Computed values

an estimate of Ce³⁺'s light (r2SCAN+U ΔSCF and a learned potential's force constants, scaled to measurement) predicts that YSeCl [Pmmn, #59] has an estimated energy of Ce³⁺'s 5d-4f emission of 2.76 eV.
an estimate of Ce³⁺'s light (r2SCAN+U ΔSCF and a learned potential's force constants, scaled to measurement) gives Rb2LiYI6 [Fm-3m] an estimated energy of Ce³⁺'s 5d-4f emission of 3.08 eV.
an estimate of Ce³⁺'s light (r2SCAN+U ΔSCF and a learned potential's force constants, scaled to measurement) predicts that HfBa4O6 [R-3c, #167] has an estimated energy of Ce³⁺'s 5d-4f emission of 1.92 eV.
an estimate of Ce³⁺'s light (PBEsol ΔSCF and a learned potential's force constants, scaled to measurement) gives barium silicofluoride (BaSiF6) [R-3m, #166] an estimated energy of Ce³⁺'s 5d-4f emission of 5.29 eV.
an estimate of Ce³⁺'s light (PBEsol ΔSCF and a learned potential's force constants, scaled to measurement) predicts that La2Sr2O5 [Cmce, #64] has an estimated energy of Ce³⁺'s 5d-4f emission of 2.31 eV.
an estimate of Ce³⁺'s light (r2SCAN+U ΔSCF and a learned potential's force constants, scaled to measurement) gives lithium strontium orthosilicate (Li2SrSiO4) [P3121, #152] an estimated energy of Ce³⁺'s 5d-4f emission of 3.07 eV.
an estimate of Ce³⁺'s light (r2SCAN+U ΔSCF and a learned potential's force constants, scaled to measurement) gives GaSrLiN2 [C2/m, #12] an estimated energy of Ce³⁺'s 5d-4f emission of 2.10 eV.
an estimate of Ce³⁺'s light (r2SCAN+U ΔSCF and a learned potential's force constants, scaled to measurement) gives Lu4Sr3O9 [R3, #146] (site: Sr1) an estimated energy of Ce³⁺'s 5d-4f emission of 2.11 eV.
an estimate of Ce³⁺'s light (PBEsol ΔSCF and a learned potential's force constants, scaled to measurement) gives Sr3Li4Si2N6 [C2/m, #12] an estimated energy of Ce³⁺'s 5d-4f emission of 2.14 eV.
an estimate of Ce³⁺'s light (PBEsol ΔSCF and a learned potential's force constants, scaled to measurement) gives La2O4 [C2/m, #12] an estimated energy of Ce³⁺'s 5d-4f emission of 2.77 eV.
an estimate of Ce³⁺'s light (r2SCAN+U ΔSCF and a learned potential's force constants, scaled to measurement) gives Al6Sr4O13 [I-43m, #217] an estimated energy of Ce³⁺'s 5d-4f emission of 3.04 eV.
an estimate of Ce³⁺'s light (r2SCAN+U ΔSCF and a learned potential's force constants, scaled to measurement) gives Ga3Sr3Ge2SbO14 [P321, #150] an estimated energy of Ce³⁺'s 5d-4f emission of 3.14 eV.
an estimate of Ce³⁺'s light (PBEsol ΔSCF and a learned potential's force constants, scaled to measurement) gives monoclinic gadolinium orthosilicate an estimated energy of Ce³⁺'s 5d-4f emission of 3.28 eV.
an estimate of Ce³⁺'s light (r2SCAN+U ΔSCF and a learned potential's force constants, scaled to measurement) predicts that YNaI4 [P2/c, #13] has an estimated energy of Ce³⁺'s 5d-4f emission of 3.07 eV.
an estimate of Ce³⁺'s light (r2SCAN+U ΔSCF and a learned potential's force constants, scaled to measurement) gives double perovskite LuBa2SbO6 an estimated energy of Ce³⁺'s 5d-4f emission of 2.99 eV.
an estimate of Ce³⁺'s light (PBEsol ΔSCF and a learned potential's force constants, scaled to measurement) predicts that Sr2BN2F [Pnma] has an estimated energy of Ce³⁺'s 5d-4f emission of 2.44 eV.
an estimate of Ce³⁺'s light (PBEsol ΔSCF and a learned potential's force constants, scaled to measurement) predicts that Ga2Sr3N4 [Pnna, #52] has an estimated energy of Ce³⁺'s 5d-4f emission of 2.36 eV.
an estimate of Ce³⁺'s light (r2SCAN+U ΔSCF and a learned potential's force constants, scaled to measurement) gives thortveitite-type dicalcium diarsenate (remark: in a strongly distorted host) an estimated energy of Ce³⁺'s 5d-4f emission of 3.55 eV.
an estimate of Ce³⁺'s light (r2SCAN+U ΔSCF and a learned potential's force constants, scaled to measurement) gives double perovskite CaBa2TeO6 an estimated energy of Ce³⁺'s 5d-4f emission of 3.09 eV.
an estimate of Ce³⁺'s light (r2SCAN+U ΔSCF and a learned potential's force constants, scaled to measurement) predicts that LaB2O4Cl [P-1, #2] has an estimated energy of Ce³⁺'s 5d-4f emission of 4.12 eV.
an estimate of Ce³⁺'s light (PBEsol ΔSCF and a learned potential's force constants, scaled to measurement) predicts that gadolinium hafnate (Gd2Hf2O7) [Fd-3m, #227] has an estimated energy of Ce³⁺'s 5d-4f emission of 3.39 eV.
an estimate of Ce³⁺'s light (r2SCAN+U ΔSCF and a learned potential's force constants, scaled to measurement) gives MgCa3Te4 [Cmmm, #65] an estimated energy of Ce³⁺'s 5d-4f emission of 2.36 eV.
an estimate of Ce³⁺'s light (r2SCAN+U ΔSCF and a learned potential's force constants, scaled to measurement) gives Gd3B2O6F3 [C2/c, #15] an estimated energy of Ce³⁺'s 5d-4f emission of 3.74 eV.
an estimate of Ce³⁺'s light (r2SCAN+U ΔSCF and a learned potential's force constants, scaled to measurement) predicts that Mg2BaSi2O7 [Cmcm, #63] has an estimated energy of Ce³⁺'s 5d-4f emission of 3.96 eV.